Q: What does rev-vdW-DF2 give for NH$_4$Cl phase III?
A: The a is 3.820 Å.

Q: What does PBE+D3 give for fluorite CaF$_2$?
A: The total (electronic + ionic) dielectric constant is 8.1.
As measured, CaF2 (Fm-3m) has a static permittivity of 6.8 (at 300 K, by the method of substitution, on single crystals).

Task: estimate the DD-RSH-CAM with spin-orbit coupling result for RbCuZrSe3 in Cmcm (on the r2SCAN+rVV10 structure).
Answer: calculated band gap 1.19 eV
When it is measured, the band gap is 0.95 eV (diffuse reflectance).

Task: estimate the HSE result for A15 Mo$_3$Al.
Answer: formation enthalpy -0.26 eV per atom

Task: estimate the revTPSS result for Cu3Au-type PtCu$_3$.
Answer: average volume per atom 12.3 Å³ per atom

Q: What does GGA-PBE give for Heusler Ni$_2$TiIn?
A: The a is 6.128 Å.
When it is measured, a = 6.099 Å (Cu2MnAl type).

Task: estimate the CAM-B3LYP result for ferberite (FeWO$_4$) (r2SCAN+U relaxed structure).
Answer: calculated minimum direct band gap 5.59 eV

Q: What does GGA-PBE give for AlB2-type MgB$_2$ (remark: the same as without the splitting, since it is a metal in PBE)?
A: The highest vibrational frequency at Γ including longitudinal-transverse optical splitting is 686 1/cm.

Task: estimate the GGA-PBE result for TlAsSe2 in P21/c.
Answer: average volume per atom 30.4 Å³ per atom
Experiment gives it a volume of 27.29 Å³/atom (293 K, diffraction).

Task: estimate the optB88-vdW result for CaC2 in I4/mmm.
Answer: average volume per atom 15.7 Å³ per atom
Experiment gives CaC2 (P-1) a volume of 16.32 Å³/atom (diffraction).

Task: estimate the optB88-vdW result for tetragonal PdS.
Answer: a 6.519 Å and unit-cell edge length c 6.682 Å
Experimentally, PdS (P42/m) has a = 6.429, c = 6.608 Å (diffraction).

Q: What does r2SCAN+D3 give for γ-Ge$_3$N$_4$?
A: The polycrystalline shear modulus G is 185 GPa, the polycrystalline Young's modulus E is 447 GPa, the Poisson's ratio (polycrystalline average) is 0.206, the C$_{11}$ is 414 GPa, the C$_{12}$ is 173 GPa and the C$_{13}$ is 173 GPa.
Experimentally, it has a shear modulus of 141 GPa (γ, spinel, nanoindentation).

Q: What does vdW-DF2 give for RhSi in P2$_1$/c, monoclinic?
A: The a is 4.750 Å, the b-axis lattice constant is 4.633 Å, the unit-cell edge length c is 5.906 Å and the angle between the a and c axes is 113.38 degrees.
Measurements on RhSi (P21/c) find a = 4.589, b = 4.573, c = 5.524 Å (powder, on the paper's own axes).

Task: estimate the LDA result for Cu$_2$MnAl Heusler alloy.
Answer: spin contribution to the Mn magnetic moment 3.03 Bohr magnetons
Measurements on it find an ordered moment of 3.7 μB (for Mn, 77 K, neutron diffraction).

Q: What does vdW-DF-cx give for MgCr2O4 in Cmcm?
A: The average volume per atom is 9.2 Å³ per atom.
Experimentally, MgCr2O4 (Fd-3m) has a volume of 10.33 Å³/atom (diffraction).

Q: What does AM05 give for CuFeSe2 in P-42m?
A: The average volume per atom is 20.1 Å³ per atom.
When CuFeSe2 (P-42c) is measured, the volume is 21.12 Å³/atom (diffraction).

Q: What does PBE0 give for Y$_2$Mo$_4$O$_{15}$ in P2$_1$/c, monoclinic?
A: The average volume per atom is 16.2 Å³ per atom.
When it is measured, the volume is 15.79 Å³/atom (293 K, diffraction).

Q: What does AM05 give for alpha-AgGaO$_2$?
A: The polycrystalline shear modulus G is 49.7 GPa, the polycrystalline Young's modulus E is 134 GPa, the Poisson's ratio (polycrystalline average) is 0.353, the C$_{11}$ is 241 GPa, the C$_{12}$ is 87.9 GPa and the C$_{13}$ is 80.8 GPa.

Q: What does GGA-PBE give for Ba$_3$Cr$_2$O$_8$ in R$\bar{3}$m, rhombohedral?
A: The spin contribution to the Cr magnetic moment is 0.72 Bohr magnetons.

Q: What does LDA give for η-carbide-type Ti$_4$Ni$_2$O?
A: The C$_{33}$ is 290 GPa, the C$_{44}$ is 79.6 GPa and the C$_{66}$ is 79.6 GPa.

Task: estimate the HSEsol result for Ca$_2$N in R$\bar{3}$m, rhombohedral.
Answer: C$_{33}$ 58.9 GPa, C$_{44}$ 3.2 GPa and C$_{66}$ 40.8 GPa

Q: What does TASK give for Pb$_7$Bi$_4$Se$_{13}$ in C2/m, monoclinic (r2SCAN+rVV10 optimized structure)?
A: The calculated band gap is 1.37 eV.
In experiments on it, the band gap is 0.29 eV (monoclinic).

Q: What does MS2 give for ErPdSb in F-43m?
A: The a is 6.469 Å.
Experiment gives it a = 6.472 Å (single crystal, single-crystal X-ray diffraction).

Task: estimate the BEEF-vdW result for B2 HfRu.
Answer: average volume per atom 17.2 Å³ per atom
When it is measured, the volume is 16.90 Å³/atom (diffraction).

Task: estimate the MS2 result for LaVI$_5$O$_{16}$ in P2$_1$/c, monoclinic.
Answer: net spin moment 0.04 μ_B/atom

Task: estimate the B3LYP result for perovskite CaSnO$_3$.
Answer: polycrystalline shear modulus G 86.0 GPa, polycrystalline Young's modulus E 218 GPa, Poisson's ratio (polycrystalline average) 0.268, C$_{11}$ 290 GPa, C$_{12}$ 96.3 GPa and C$_{13}$ 108 GPa
Measurements on it find a shear modulus of 88 GPa (powder, ultrasonic interferometry).

Task: estimate the vdW-DF2 result for Mo$_5$Ge$_3$ in P6$_3$/mcm, hexagonal.
Answer: a 7.622 Å and unit-cell edge length c 5.280 Å

Q: What does HSEsol give for orthorhombic Ta$_3$N$_5$?
A: The calculated minimum direct band gap is 2.42 eV.

Task: estimate the optB88-vdW result for cubic Laves phase HfV$_2$.
Answer: bulk modulus B 150 GPa
As measured, it has a bulk modulus of 117 GPa (sound velocity).

Q: What does GGA-PBEsol give for Th$_2$S$_3$ in Pnma, orthorhombic?
A: The average volume per atom is 22.4 Å³ per atom.
Measurements on Th2S3 (Pnma) find a volume of 23.61 Å³/atom (diffraction).

Q: What does r²SCAN give for VAu$_2$ in Cmcm, orthorhombic?
A: The formation enthalpy is -0.17 eV per atom.

Task: estimate the PBE+D3 result for orthorhombic Al$_2$W$_3$O$_{12}$ (remark: D3 may have made this false; without LO-TO splitting).
Answer: maximum zone-center phonon frequency (no LO-TO splitting) 1030 1/cm